First-principles data

thallium arsenic selenide in No. 160, (112̄0)-oriented surface, film 9.8 angstroms in thickness / DFT (PBEsol) / VBM depth below vacuum 4.66 eV
LiMnNbO4 in P4322 / HSE06 hybrid DFT / calculated largest gap near EF 3.655 eV / calculated energy gap between occupied and unoccupied states 3.655 eV / maximum site-projected spin moment 4.547 Bohr magnetons
Al₂GaAs₃ in No. 36 / PET-OMAD-S (machine-learned potential) / bulk modulus K 69 GPa
Nb₄NiSn in No. 124 / BLYP / formation energy from the elements 0.06 eV atom⁻¹
InGaSeTe in P-6m2, Sn substituting for Ga, under -0.5% of biaxial strain in the (0001) plane (on the ordered crystal's own axes), 1 in 8 / optB88-vdW (remark: doubtful: it includes the strain energy of another functional's geometry) / substitution energy 1.04 eV
In2O3 in Pbcn, (100) surface, 4.0 Å film / vdW-DF-C09 (remark: doubtful: it includes the strain energy of another functional's geometry) / surface energy 1.49 J/m²
RbLi₂H₃ in No. 164, substitutional Mg on the Li site, doped with 25% magnesium / DFT (PBE) / a-axis lattice constant 3.399 Å / unit cell dimension c 8.478 Å / average distance from the dopant site to its 6 nearest neighbors 2.215 Å / lattice volume change on a per-atom basis 4.247 %
In₃Al₂P₂As₃ in No. 160 / SevenNet-l3i5+D3(BJ) (machine-learned potential) / formation energy from the elements -0.29 eV atom⁻¹
TaIrSi₂ in No. 31, (100)-oriented surface, film 4.1 angstroms in thickness / DFT-LDA / electron affinity 4.84 eV
Ge₂Si₃ in No. 160, neutral Li at an interstitial site, 40-atom host supercell, Si-rich regime / r2SCAN meta-GGA (remark: doubtful: it includes the strain energy of another functional's geometry) / defect formation energy 0.32 eV
GeMg2Se3 in P-3m1 / DFT (PBEsol) / average volume per atom 21.6 Å3/atom
Hf₂SiGeO₈ in No. 71 / MACE-MPA-0 (machine-learned potential) / formation energy from the elements -2.89 eV atom⁻¹
dicobalt silicate in No. 227 / DFT (PBEsol) / average volume per atom 9.3 Å3/atom; vs experiment: Co2SiO4 (Pnma): volume 10.54 Å³/atom (diffraction)
Mg3Sc, (111) film, about 8 Å thick, with Pt for the outermost Mg / revPBE / DOS within ~0.2 eV of EF 0.811 states/eV per atom
hexagonal lanthanum oxysulphide in No. 164, neutral S monovacancy, relative to the pure elements, supercell of 30 atoms / DFT (PBE) / defect formation energy 4.76 eV
TiSnS₄ in No. 12 / DFT-LDA / DOS within ~0.4 eV of EF 0.239 states/eV per atom
B2 cobalt monoaluminide, (110)-oriented surface, film 16.2 angstroms in thickness / DFT (PBE) / DOS within ~0.2 eV of EF 0.489 states/eV per atom
barium yttrium tantalate in No. 225, (110)-oriented surface, film 9.0 angstroms in thickness / DFT (PBE) / calculated E_gap 2.21 eV; vs experiment: bulk Ba2YTaO6 (Fm-3m): band gap 4.6 eV (powder, diffuse reflectance)
rock-salt scandium(III) nitride in No. 225, (001)-oriented surface, film 11.2 angstroms in thickness / DFT (PBE) / electron affinity 3.52 eV
B20 nickel monosilicide in No. 198, (110)-oriented surface, film 9.5 angstroms in thickness / DFT (PBEsol) / DOS within ~0.2 eV of EF 0.406 states/eV per atom
Si₅C in No. 44 / DFT (PBE) / DOS within ~0.2 eV of EF 0.071 states/eV per atom
La₄MnFeCo₂Si₄ in No. 121 / PET-OMat-S (machine-learned potential) / Hill shear modulus 36.88 GPa / E_Hill 75.80 GPa / highest Γ-point phonon frequency of the simulation cell 376.0 cm^-1 / ΔE_mix vs. P4̄m2 La₂MnCoSi₂ and P4̄m2 La₂FeCoSi₂ 0.466 meV/atom
gallium monoselenide in No. 187, two-dimensional crystal, 3-layer / PBE+D3(BJ) / average nearest-neighbor distance ⟨dNN⟩ 2.461 Å / height difference Δz between the highest and lowest atoms 20.67 Å / average spacing between adjacent layers 7.929 Å
titanium(III) nitride, (001)-oriented surface, film 8.5 angstroms in thickness / revPBE / DOS within ~0.2 eV of EF 0.530 states/eV per atom
Hf₅ZrN₆ in No. 189, (101̄0)-oriented surface, film 4.7 angstroms in thickness / PET-MAD-S 1.6 (machine-learned potential) / surface energy 2.82 J/m²
2H-zinc monoselenide, (101̄0)-oriented surface, film 10.3 angstroms in thickness / DFT (PBEsol) / average nearest-neighbor distance ⟨dNN⟩ 2.390 Å / height difference between the highest and lowest nuclei in the film 8.462 Å / separation of the closest pair of atoms 2.324 Å
Pb₃C₂Sn in No. 20 / PET-OMat-S (machine-learned potential) / average volume per atom 25.3 Å3/atom
tetragonal ferrous telluride in No. 129, two-dimensional crystal, 2-layer / DFT-LDA / WF 4.41 eV; vs experiment: FeTe (P4/nmm): work function 4.43 eV (film, 10 layers, (001) face, UPS)
CaMg9Fe2 in P6/mmm / MACE-MPA-0 (machine-learned potential) / bulk modulus K 35 GPa
PtPdNi₂Si₂ in No. 156, (112̄0)-oriented surface, film 3.9 angstroms in thickness / DFT-LDA / average nearest-neighbor distance ⟨dNN⟩ 2.281 Å / height difference between the highest and lowest nuclei in the film 2.632 Å / separation of the closest pair of atoms 2.215 Å
BaCd₂P₂ in No. 164, neutral Ba monovacancy, relative to the pure elements, supercell of 30 atoms / DFT (PBE) (remark: doubtful) / defect formation energy 4.48 eV
NbWS2Te2 in P-6m2, neutral S-on-Te antisite, 24-atom cell, from the pure elements / PET-OMat-S (machine-learned potential) (remark: doubtful: it includes the strain energy of another functional's geometry) / defect formation energy -1.33 eV